r2SCAN+rVV10 run on antimony sulfoiodide (SbSI) (P3m1, trigonal) finished: mean atomic volume = 31 A^3/atom; vs expt.: SbSI (Pnma): volume 29.73 Å³/atom (diffraction)
DFT-r2SCAN run on SrAg2Bi2 (P4/nmm) finished: mean atomic volume = 28 A^3/atom
DFT-r2SCAN run on RhCuH₂ (R3̄m, rhombohedral) finished: mean atomic volume = 8 A^3/atom
DFT-HSE06 run on LuZn₃N₃ (P6₃/mmc, hexagonal) finished: mean atomic volume = 12 A^3/atom
DFT-r2SCAN run on Rh₇Bi₄S₄ (C2/m, monoclinic) finished: mean atomic volume = 19 A^3/atom
DFT-r2SCAN run on ordered OsGe₀.₂₅Si₀.₇₅ (R3, rhombohedral) finished: mean atomic volume = 14 A^3/atom
DFT-r2SCAN run on Ti₅Si₃N (P6₃/mcm, hexagonal) finished: mean atomic volume = 14 A^3/atom
r2SCAN+rVV10 run on RbTa₃O₆ (P6̄2m, hexagonal) finished: mean atomic volume = 16 A^3/atom
DFT-r2SCAN run on Rb₂LiAlF₆ (Fm3̄m, cubic) finished: mean atomic volume = 13 A^3/atom
DFT-r2SCAN run on PtAu₄ (I4/m, tetragonal) finished: mean atomic volume = 17 A^3/atom
DFT-r2SCAN run on RbNaSiO₃ (P2₁, monoclinic) finished: mean atomic volume = 15 A^3/atom
DFT-r2SCAN run on arsenic dioxide (AsO₂) (Pnma, orthorhombic) finished: mean atomic volume = 14 A^3/atom; vs expt.: volume 13.63 Å³/atom (diffraction)
DFT-r2SCAN run on Hf₂C (P3̄m1, trigonal) finished: mean atomic volume = 16 A^3/atom
DFT-r2SCAN run on RbGaO₂ (I4̄2d, tetragonal) finished: mean atomic volume = 16 A^3/atom
DFT-r2SCAN run on Ca5Ge3 (I4/mcm) finished: mean atomic volume = 27 A^3/atom; vs expt.: volume 27.69 Å³/atom (diffraction)
r2SCAN+D4 run on LaO(IO₃) (Cc, monoclinic) finished: mean atomic volume = 15 A^3/atom
r2SCAN+rVV10 run on Pd2PtSe2Br2 (Immm) finished: mean atomic volume = 24 A^3/atom
DFT-r2SCAN run on Sr₆Si₂NH (I4/m, tetragonal) finished: mean atomic volume = 27 A^3/atom
r2SCAN+rVV10 run on Li₅Pb₆ (Immm, orthorhombic) finished: mean atomic volume = 23 A^3/atom
DFT-r2SCAN run on Si₂B₃ON₅ (Cm, monoclinic), NM calculation finished: mean atomic volume = 12 A^3/atom
r2SCAN+rVV10 run on Li₂Ga₂TeSe₃ (C2, monoclinic) finished: mean atomic volume = 24 A^3/atom
HSE06+D3 run on NaSnP (R3m) finished: mean atomic volume = 24 A^3/atom
DFT-r2SCAN run on SrPbAlNbO6 (P4/nmm) finished: mean atomic volume = 12 A^3/atom
DFT-r2SCAN run on 1T-VS2 (P-3m1) finished: mean atomic volume = 18 A^3/atom
DFT-HSE06 run on Li2ZnO2 (P-4m2) finished: mean atomic volume = 9 A^3/atom
DFT-PBEsol run on NbFeB (P6̄2m, hexagonal) finished: mean atomic volume = 11 A^3/atom; vs expt.: volume 11.22 Å³/atom (diffraction)
r2SCAN+rVV10 run on RbHIBr (R3m) finished: mean atomic volume = 44 A^3/atom
vdW-DF3-opt2 run on CaPbClF3 (P4/nmm) finished: mean atomic volume = 17 A^3/atom
DFT-r2SCAN run on Ca₂BiVO₆ (Cmcm, orthorhombic) finished: mean atomic volume = 17 A^3/atom
DFT-r2SCAN run on TiNiH (P4/mmm, tetragonal) finished: mean atomic volume = 10 A^3/atom
optB86b-vdW run on Ga(NH₃)₂F₃ (C2/m, monoclinic) finished: mean atomic volume = 8 A^3/atom
DFT-r2SCAN run on GeTaN₃ (Cc, monoclinic) finished: mean atomic volume = 16 A^3/atom